First-principles data

Within r2SCAN meta-GGA, Mg3 N4 Zr2 in R-3m, rhombohedral is found to have a heat of formation of -1.16 eV per atom. barium arsenate in R-3m, rhombohedral was studied in diffusion Monte Carlo on cohesion (with LDA's fixed nodes, against r2SCAN), where its DMC correction to the cohesive energy equals -0.01 eV per atom. Within r2SCAN meta-GGA, potassium bismuth sulfide in R-3m, rhombohedral is found to have a density of 4.75 g/cm3, a formation energy with respect to competing phases of -68 meV atom⁻¹ and a cohesive energy E<sub>c</sub> of 3.19 eV per atom. In experiments on MnO(OH) (P21/c), the density is 4.3 g/cm³ (manganite (γ)). γ-MnO(OH) in P21/c was studied in r2SCAN meta-GGA, where its density equals 4.32 g/cm3, its formation energy with respect to competing phases equals -21 meV atom⁻¹ and its cohesive energy E<sub>c</sub> equals 4.52 eV per atom. Fe1 H4 Zr1 in Cmc2<sub>1</sub>, orthorhombic was studied in r2SCAN meta-GGA, where its calculated band gap E<sub>g</sub> equals 0.00 eV. Ru2GaAl3 in C2 was studied in r2SCAN meta-GGA, where its magnetic moment per atom equals 0.00 μB per atom. Cd1 F6 Hg2 Pb1 in P4/nmm, tetragonal was studied in r2SCAN meta-GGA, where its density equals 8.52 g/cm3 and its cohesive energy E<sub>c</sub> equals 3.04 eV per atom. Within r2SCAN meta-GGA, Li6O(O2)2 in P31m is found to have a density of 2.16 g/cm3, a formation energy with respect to competing phases of 55 meV atom⁻¹ and a cohesive energy E<sub>c</sub> of 3.75 eV per atom. Within r2SCAN+rVV10, Ac2NiPdO6 in P21/c is found to have a magnetic moment per atom of 0.00 μB per atom. Within HSE06 hybrid DFT, BaAu2SiSe4 in I222 is found to have a calculated band gap E<sub>g</sub> of 1.36 eV. Within r2SCAN, from the Fermi surface, Hf1 Rh1 Sn1 in F-43m, cubic is found to have a ⟨ω<sub>p</sub>⟩ of 3.92 eV. GdTi3Te6 in R-3 was studied in r2SCAN meta-GGA, where its heat of formation equals -1.00 eV per atom. Ag1 K1 Se1 in P4/nmm, tetragonal was studied in an optimally tuned hybrid (PBE-based), where its SR exact-exchange weight from optimal tuning equals 31.5 % and its quadratic spread of the Wannier function used to tune the functional equals 2.56 Å². Ag3 Al3 Mg8 S14 in C2/m, monoclinic was studied in HSEsol, where its heat of formation equals -1.26 eV per atom. As measured, Na2Ca3Si3O10 (C2/c) has a volume of 13.76 Å³/atom (diffraction). Within r2SCAN meta-GGA, Na2Ca3Si3O10 in C2/c is found to have a volume per atom of 13.1 Å³/atom. Within HSE06 hybrid DFT, Lu3TaO4N2 in P21/c is found to have a calculated band gap E<sub>g</sub> of 3.97 eV. Na2Gd2HgO5 in P21/m was studied in r2SCAN meta-GGA, where its shear modulus G equals 30 GPa and its elastic modulus equals 78 GPa. Fe1 Li1 Ni2 O4 in Pmm2, orthorhombic was studied in r2SCAN+U, where its density equals 5.65 g/cm3 and its formation energy with respect to competing phases equals 35 meV atom⁻¹. Experimentally, CaC2 (I4/mmm) has a density of 2.2 g/cm³ (298 K). Within r2SCAN meta-GGA, calcium carbide in C2/m, monoclinic is found to have a density of 2.19 g/cm3, a formation energy with respect to competing phases of 107 meV atom⁻¹ and a cohesive energy E<sub>c</sub> of 5.90 eV per atom. Within r2SCAN+U, Cr1 Mg1 Mn1 O4 in C2/c, monoclinic is found to have a density of 4.38 g/cm3 and a formation energy with respect to competing phases of 10 meV atom⁻¹. Within r2SCAN meta-GGA, La1 Mn1 O6 Ru1 in P312, trigonal is found to have a magnetic moment per atom of 0.00 μB per atom. Lu1 Rb1 Sn1 in P4/nmm, tetragonal was studied in r2SCAN meta-GGA, where its density equals 5.31 g/cm3, its formation energy with respect to competing phases equals 31 meV atom⁻¹ and its cohesive energy E<sub>c</sub> equals 3.24 eV per atom. In the lab, UOTe (P4/nmm) shows a volume of 20.12 Å³/atom (diffraction). Within r2SCAN meta-GGA, UOTe in P4/nmm is found to have a volume per atom of 20.7 Å³/atom. Within GGA-PBE, Cu1 Lu1 Ni4 in P-6m2, hexagonal is found to have a density of 9.66 g/cm3, a formation energy with respect to competing phases of 9 meV atom⁻¹, a cohesive energy E<sub>c</sub> of 4.75 eV per atom and a total DOS at the Fermi energy of 1.16 per eV per atom.